DFT results

* Ca2LaRuO6 (Pc, No. 7), temperature: 300: Boltzmann equation in PET-OMat, on a structure that the potential relaxed and DFT didn't (remark: without scattering by spins) lattice contribution to the thermal conductivity along b at 300 K (Boltzmann transport, ML interatomic potential) 1.77 W m-1 K-1, κ_L along c at 300 K (MLIP-BTE) 1.65 W m-1 K-1
* AcAu3 (P6_3/mmc, No. 194): r²SCAN computed band gap 0.00 eV
* ordered Ge0.5Si0.5O2 (P3_121, No. 152): r²SCAN high-frequency dielectric constant ε_∞ (r2SCAN) 2.63
* BaAgBiSe3 (P2_1/m, No. 11): HSE computed band gap 1.51 eV
* ordered AgTe0.5S1.5 (Cc, No. 9): perturbation theory (r2SCAN) electronic dielectric constant supplied to AMSET 9.0
* Hg2PO3F (Ibam, No. 72): r2SCAN+rVV10 calculated density 6.85 g cm⁻³, E_hull (compound itself excluded from the hull) -15 meV per atom, energy of cohesion 3.73 eV atom⁻¹
* TmNiGe (Pnma, No. 62): r²SCAN shear modulus G 68 GPa, E-modulus 172 GPa
* Al2CS (I-42d, No. 122), start: r²SCAN: GW (G0W0 from r2SCAN) computed band gap 2.97 eV
* HoAu3Al7 (R-3c, No. 167): GGA-PBEsol calculated density 8.11 g cm⁻³, E_hull (compound itself excluded from the hull) -30 meV per atom, density of states at the Fermi level 0.19 per eV per atom
* Ni3TeSe (P2_1/m, No. 11): r2SCAN+rVV10 bulk modulus B_0 95 GPa
* Ba2LaTaO6 (C2/m, No. 12): r2SCAN with the gap of HSE06, with independent particles highest principal refractive index n_max (450 nm) 2.10
* La2S3 (Pnma, No. 62): r2SCAN+rVV10 computed band gap 1.28 eV [measured: La2S3 (phase not stated): band gap 2.7 eV]
* FeIr (Pm-3m, No. 221): r²SCAN cell volume per atom 13.4 Å³ per atom
* Gd3Pt (Pnma, No. 62): r²SCAN calculated density 9.57 g cm⁻³, E_hull (compound itself excluded from the hull) 19 meV per atom, energy of cohesion 5.13 eV atom⁻¹, density of states at the Fermi level 0.92 per eV per atom
* Pd3Te (I-4, No. 82): r²SCAN bulk modulus B_0 135 GPa
* Th2PbC (R-3m), (10-17) surface: r²SCAN surface energy γ 1.13 J m⁻²
* LaGd2CuO6 (P-1, No. 2): r2SCAN+U computed smallest direct band-gap energy E_g,dir 1.03 eV, computed band gap with SOC 1.02 eV
* ZrCu5(1 1 0) surface (F-43m, No. 216): r²SCAN WF 4.46 eV
* L12 Zr3In: r2SCAN, from the optical spectrum ω_p,intra 3.78 eV
* CoScTe (F-43m, No. 216): perturbation theory (r2SCAN) electronic dielectric constant supplied to AMSET 16.4
* BiSb3Te6 (R3m, No. 160), temperature: 900, bands: hse06, doping: 19: Boltzmann transport with scattering in proportion to the density of states (r2SCAN's bands fitted to HSE06's, with spin-orbit coupling) Seebeck coefficient α at 900 K for 10¹⁹ cm⁻³ electron doping with relaxation time τ ∝ 1/DOS -86 uV/K, Seebeck coefficient at 900 K and a hole concentration of 10¹⁹ cm⁻³ (scattering rate proportional to the DOS) -66 uV/K
* Fe6GaTi5O18 (P1, No. 1): r2SCAN+U highest magnetic moment on any atom 3.87 μB, magnetization 0.56 T, energy by which FM order is favored over the best competing order -39 meV per magnetic atom
* zincblende ZnPo: HSE computed smallest direct band-gap energy E_g,dir 0.42 eV, calculated density 7.10 g cm⁻³, E_hull (compound itself excluded from the hull) -366 meV per atom [measured: density 7.2 g/cm³ (sphalerite)]
* HfMnGe (P-62m, No. 189): r²SCAN highest magnetic moment on any atom 3.35 μB, magnetization 0.66 T, magnitude of the spin polarization at the Fermi level 2 %, energy by which FM order is favored over the best competing order 84 meV per magnetic atom
* MgTiIn2 (P4/mmm): r2SCAN+rVV10 C*_ab 2, lightness L* 81, a* (CIE 1976 L*a*b*) -2, b* -2, lowest of the three principal plasma energies 3.17 eV, middle principal plasma frequency normalised by the highest 0.78
* Ti2Pt3 (Cmcm, No. 63): r²SCAN net spin moment 0.00 μB per atom
* Ga2SiTe (I-42d, No. 122): HSEsol high-frequency dielectric constant 11.57, frequency of the softest optical mode at the Brillouin-zone center 64 cm-1, maximum zone-center phonon frequency with LO-TO splitting 421 cm-1
* Gd2PtAl6Si4 (R-3m): r²SCAN cell volume per atom 19.6 Å³ per atom [measured: volume 19.64 Å³/atom (293 K, diffraction)]
* Gd2H4S (R-3m, No. 166): r2SCAN+rVV10 highest magnetic moment on any atom 6.83 μB, magnetization 0.00 T, energy by which FM order is favored over the best competing order -6 meV per magnetic atom
* Lu3B5O12 (Pmna, No. 53): r²SCAN bulk modulus B_0 211 GPa
* Co4Ni3 (R-3m): r2SCAN+rVV10 cell volume per atom 10.5 Å³ per atom
* B33 HfNi: the bands' velocities (r2SCAN, with PBEsol's spin-orbit correction) plasma frequency ω_p (r²SCAN, with any spin-orbit correction) 3.74 eV